First-principles data

We ran GGA-PBEsol on GeSiO4 in I41md (+0.5% uniaxial strain along [110]) and found that its calculated smallest direct gap is 2.994 eV.
When InAl2 in I4/mmm (at 4 GPa) is calculated with GGA-PBEsol, the cell volume per atom is 18.3 Å^3/atom.
When GaAl3N4 in P-43m (-3% biaxial strain in the (001) plane, other dimensions held) is calculated with GGA-PBEsol, the calculated band gap is 3.24 eV. Experiment gives Al0.75Ga0.25N (alloy, wurtzite, P63mc) a band gap of 5.25 eV (film, 300 K, deep-UV photoluminescence).
We ran GGA-PBEsol on KBeN in Cmce (remark: doubtful) and found that its harmonic mean of the directional hole effective masses is 1.144 mₑ.
We ran GGA-PBE on sodium iodide in No. 225 and found that its ⟨ε_∞⟩ is 3.324, its direction-averaged n(0) is 1.823 and its birefringence (n_e − n_o) is 0.000. When it is measured, the electronic permittivity is 2.91 (NaCl structure, square of refractive index) and the refractive index is 1.85 (emission peak 415 nm).
We ran MACE-MPA-0+D3(BJ) (machine-learned potential) on zinc-blende silicon carbide (-1% isotropic strain within the (001) plane) and found that its wavenumber of the lowest-lying optical phonon at the Brillouin zone centre (negative if imaginary) is 769.8 cm-1.
We ran r²SCAN on Nb3ZrC2N2 in No. 6 and found that its formation energy from the elements is -0.85 eV/atom.
We ran GGA-PBEsol on SrO in P63/mmc (on the lattice of BaO) and found that its mean distance to the closest neighbouring atom is 2.711 angstrom and its average distance from the Sr site to its 6 nearest neighbors is 2.711 angstrom.
We ran MACE-MPA-0 (machine-learned potential) on Zn5BeS5Te in No. 156 and found that its wavenumber of the lowest-lying optical phonon at the Brillouin zone centre (negative if imaginary) is 38.23 cm-1.
When Sn2STe in No. 6 (cell parameters taken from Ge2STe) is calculated with GGA-PBEsol, the mean density of states in a window of roughly ±0.2 eV centred on E_F is 0.188 states/eV per atom and the average Fermi velocity is 5.881 10⁵ m/s.
We ran GGA-PBE on Ag11CuSn4 in Fmm2 (+1.5% biaxial strain in the (010) plane) and found that its mean density of states in a window of roughly ±0.4 eV centred on E_F is 0.267 states/eV per atom, its elastic strain energy is 2.982 meV/atom and its mean in-plane stress σ_∥ (positive = tensile) is 1.690 GPa.
We ran PBE+D3 on In4Te2SeS in No. 156 (-0.5% axial strain in the [11-20] direction) and found that its cell volume per atom is 32.5 Å^3/atom.